First-principles data

crystal  space group  system  method  computed band gap [eV]  measured
Hf3ZrSe5Te3  Pm  -4.5% biaxial strain in the (001) plane  PBE+D3(BJ)  0.00  -
rutile hafnia  -  -  WC  3.83  HfO2 (phase not stated): band gap 5.8 eV (approximate value)
Ti2SiGe  C2/m  +2% biaxial strain in the (001) plane  DFT-PBE  0.00  -
TaSiC2  P6_3mc  -  SCAN  0.00  -
InGaSe2  R3m  -  GW (G0W0@PBE)  1.11  -
Ni3Pt  Pm-3m  at the lattice parameters of Ni3Fe  AM05  0.00  -
HfWN2  P-6  -  AM05  0.00  -
YInN2  P-3m1  -  DFT (LDA)  0.70  -
CdHgZnSe3  C222_1  -  HSE06@PBE  1.02  -
ordered Hf0.25Zr0.75O2  Amm2  -3% (001) biaxial strain  DFT (r2SCAN)  4.93  -
neodymium dioxide  Fm-3m  pressurized to 4 GPa  DFT-PBEsol  0.00  -
AgBiBr4  R-3m  -  DFT (LDA)  0.00  -
CuAu-type In0.5Ga0.5P  -  -  RPBE  1.11  In0.5Ga0.5P (alloy, F-43m): band gap 1.85 eV (direct)
Fe6CoPtNi2  P4mm  -  DFT-PBEsol  0.00  -
silicon  I-43m  -  GFN1-xTB (tight binding)  0.85  Si (Fd-3m): band gap 1.09 eV (300 K, thermal gap)
Pb2TiSnO6  Pmm2  -  GW (G0W0@PBEsol)  3.71  -
ordered Ga1.5Al0.5O3  Cm  -  HSE06@PBE  4.19  Ga1.5Al0.5O3 (alloy, monoclinic beta, C2/m): band gap 5.15 eV (film, XPS energy loss onset)
Ga2Al3Sb5  Imm2  -0.75% biaxial strain in the (100) plane  rSCAN  1.03  -
InGaN2  P3m1  -  PBE0  2.03  In0.5Ga0.5N (alloy, wurtzite, P63mc): band gap 1.75 eV (film, 295 K, optical absorption)
β-quartz silicon dioxide  -  -  HSE06@PBE  7.45  SiO2 (phase not stated): band gap 9.0 eV (indirect)
ordered GaSe0.25S0.75  P3m1  -0.8% (0001) biaxial strain  PBE0@PBE  2.85  -
HfZr2O6  I4/mmm  -  DFT-PBE  3.38  -
Pb2OSe  P-4m2  -  rVV10  0.00  -
NaSnSb  P4/nmm  -  revTPSS  0.00  -